Calculated properties

monoclinic PdK$_2$SeS (C2/m) by HSE06 -> computed energy gap 1.94 eV
tetragonal Ga$_2$MgS$_4$ (I$\bar{4}$) by HSE06 -> computed energy gap 3.91 eV
NbNi4 (I4/m) by PBE -> computed energy gap 0.00 eV
alpha-AgSbS2 (C2/c) by HSE06 -> computed energy gap 2.22 eV [experiment: band gap = 1.7 eV (miargyrite)]
LaN (Cmcm) by HSE06 -> computed energy gap 1.15 eV
trigonal HfLi$_2$F$_6$ (P$\bar{3}$1m) by HSE06 -> computed energy gap 9.90 eV
orthorhombic antiperovskite Ca$_3$SiO (Pnma) by HSE06 -> computed energy gap 0.62 eV [experiment: band gap = 0.87 eV (powder, diffuse reflectance)]
simple cubic BiBaO$_3$ by r2SCAN+rVV10 -> computed energy gap 0.00 eV
tetragonal Sr$_3$Ba$_2$Ge$_3$ (I4cm) by r2SCAN -> computed energy gap 0.00 eV
monoclinic ZnCdSr$_2$O$_4$ (P2$_1$/m) by HSE06 -> computed energy gap 2.86 eV
rhombohedral GaSi$_2$P (R3m) by G0W0 with spin-orbit coupling -> computed energy gap 1.63 eV
hexagonal BeBaSi (P$\bar{6}$m2) by r2SCAN -> computed energy gap 0.00 eV
TlHgTaF6 (F-43m) by r2SCAN -> computed energy gap 3.86 eV
monoclinic Au$_2$CsF$_7$ (Cc) by HSE06 -> computed energy gap 4.14 eV
monoclinic ZrHfO$_4$ (P2$_1$/c) by HSE06 -> computed energy gap 5.37 eV
rhombohedral Ga$_2$MgO$_4$ (R$\bar{3}$m) by HSE06 -> computed energy gap 2.97 eV
orthorhombic CdSiP$_2$ (Pca2$_1$) by an optimally tuned hybrid with spin-orbit coupling -> computed energy gap 2.30 eV [experiment: CdSiP2 (chalcopyrite, I-42d): band gap = 2.2 eV (298 K)]
PdP4S5 (P21/m) by r2SCAN+rVV10 -> computed energy gap 1.07 eV
ZnSe (P4/nmm) by HSE06+D3 -> computed energy gap 2.39 eV [experiment: ZnSe (cubic, F-43m): band gap = 2.67 eV (300 K)]
Ca2SiI6 (R-3) by r2SCAN+rVV10 -> computed energy gap 3.12 eV
SrNpN3 (Pm-3m) by HSE06 -> computed energy gap 0.83 eV
rhombohedral Tl$_2$BH$_4$Br (R3m) by G0W0 with spin-orbit coupling -> computed energy gap 4.35 eV
Ag2PdCl4 (P4/mmm) by HSE06 -> computed energy gap 2.00 eV
monoclinic TlAuC$_4$N$_4$ (C2/m) by DD-r2SCANH with spin-orbit coupling -> computed energy gap 6.64 eV